Ca$_{3}$Te$_{2}$S (space group C2/c); Boltzmann equation in r2SCAN+rVV10; coherence fraction κ$_{C}$/(κ$_{P}$ + κ$_{C}$) at room temperature from r2SCAN BTE calculations: 10.92 %; max/min LTC anisotropy at room temperature (DFT-r2SCAN + BTE): 1.23; lowest directional κ$_{L}$ at room temperature (r2SCAN, phonon BTE): 2.02 W/mK; r2SCAN Boltzmann-equation mean phonon linewidth relative to frequency at room temperature: 5.47 %; BTE-calculated mean phonon thermal conductivity κ$_{ph}$ at room temperature using the r²SCAN functional: 2.19 W/mK; average lattice thermal conductivity at room temperature for a grain size of 20 nm (r2SCAN+rVV10): 0.919 W/mK
V$_{3}$CrC (space group C2/m); r2SCAN; ρ$_{calc}$: 6.21 g/cm³; energy relative to competing phases: 82 meV/atom; atomisation energy per atom: 5.28 eV atom⁻¹; density of states at the Fermi energy: 0.35 per eV per atom
NiTiTeO6 (space group P312), temperature: 300; Boltzmann equation in r2SCAN+U (remark: without scattering by spins); average lattice thermal conductivity at room temperature (r2SCAN+U): 7.56 W/mK; minimum over directions of the lattice thermal conductivity κ$_{l}$ at room temperature from Boltzmann transport using r2SCAN with a Hubbard U correction: 6.94 W/mK; ratio of maximum to minimum directional lattice thermal conductivity at room temperature from the Boltzmann transport equation with r2SCAN+U: 1.14
tetradymite (Bi$_{2}$Te$_{2}$S); r2SCAN+rVV10; LTC in the direction of easiest heat flow at room temperature from the phonon Boltzmann equation at the r2SCAN level: 2.71 W/mK
Sb16Se21S3 (space group P-1); HSE06+D3; E$_{form}$: -0.28 eV atom⁻¹
rock-salt manganese telluride (space group Fm-3m); r2SCAN+rVV10; phonon MFP at 50% of cumulative κ$_{L}$ at room temperature from the Boltzmann transport equation with r2SCAN: 10.6 nm; 4-phonon to total scattering rate ratio for heat-carrying modes (phonon BTE, r2SCAN, 300 K): 17.8 %
TaMo (space group Cmmm); r2SCAN; volume: 16.7 Å³ per atom
CuGa$_{5}$Se$_{8}$ (001) (space group P-42m); r2SCAN; ionization potential (IP): 5.51 eV
La4Bi2Te (space group I4/mmm); r2SCAN+rVV10; modulus of rigidity: 30 GPa; tensile modulus: 77 GPa
Gd$_{2}$HgO$_{4}$ (space group C2/m); Boltzmann equation in r2SCAN; coherence fraction κ$_{C}$/(κ$_{P}$ + κ$_{C}$) at room temperature from r2SCAN BTE calculations: 5.32 %; r2SCAN Boltzmann-equation mean phonon linewidth relative to frequency at room temperature: 2.21 %
Rb$_{5}$AuI$_{4}$ (space group I4/mmm), temperature: 300, bands: hse06, carriers: holes, doping: 19; r2SCAN's bands fitted to HSE06's (with spin-orbit coupling); HSE06+SOC band gap of the bands used: 3.47 eV
orthorhombic BaCu$_{2}$Se$_{2}$; Boltzmann equation in r2SCAN+rVV10; coherence fraction κ$_{C}$/(κ$_{P}$ + κ$_{C}$) at room temperature from r2SCAN BTE calculations: 22.77 %; max/min LTC anisotropy at room temperature (DFT-r2SCAN + BTE): 1.35; lowest directional κ$_{L}$ at room temperature (r2SCAN, phonon BTE): 0.75 W/mK; r2SCAN Boltzmann-equation mean phonon linewidth relative to frequency at room temperature: 6.69 %; BTE-calculated mean phonon thermal conductivity κ$_{ph}$ at room temperature using the r²SCAN functional: 0.87 W/mK; vs measured: thermal conductivity 0.68 W/(m K) (polycrystal, 94% dense, 295 K, laser flash)
MgV$_{4}$Se$_{8}$ (space group F-43m); r2SCAN; largest atomic magnetic moment: 1.56 μ_B; magnetic polarization J: 0.25 T; lowest energy among non-FM spin configurations, referenced to FM: 18 meV per magnetic atom
Ti$_{2}$PbSi$_{3}$ (space group Pmmn); PBEsol; ρ(300 K) for 8 nm × 8 nm wire: 57.2 μΩ·cm
MgMo2O4 (space group F-43m); HSE06; volume: 11.0 Å³ per atom
gamma-tin nitride; r2SCAN+rVV10; magnetic moment: 0.00 μB/atom
Ru3Si7 (space group Im-3m); PBEsol; magnetic moment: 0.00 μB/atom
RbKTe (space group P4/nmm), (100) surface; r2SCAN+rVV10; surface energy: 0.30 J m⁻²
BaAgSeF (102) (space group P4/nmm); r2SCAN+rVV10; ionization potential (IP): 3.96 eV
LuAl3C3 (space group Pbca), temperature: 300; Boltzmann equation in r2SCAN; mean relative phonon linewidth at room temperature (r2SCAN): 4.9 %; coherence fraction κ$_{C}$/(κ$_{P}$ + κ$_{C}$) at room temperature from r2SCAN BTE calculations: 12.25 %
Sb$_{2}$TeSe$_{2}$ (201) (space group C2/m); r2SCAN+rVV10; surface energy: 0.23 J m⁻²
InSb$_{2}$Te$_{4}$ (space group R-3m); r2SCAN+rVV10; ρ$_{calc}$: 6.46 g/cm³; energy relative to competing phases: 38 meV/atom; atomisation energy per atom: 2.77 eV atom⁻¹; density of states at the Fermi energy: 0.45 per eV per atom
Sr$_{3}$Sn$_{2}$O$_{7}$ (space group Cmc2$_{1}$); r2SCAN, from the elastic constants; compressional wave speed in the polycrystal: 6.12 km/s; polycrystalline transverse sound velocity: 3.31 km/s; Debye characteristic temperature from elastic data: 453 K
GaSnSb (space group I4mm); r2SCAN+rVV10; magnetic moment: 0.00 μB/atom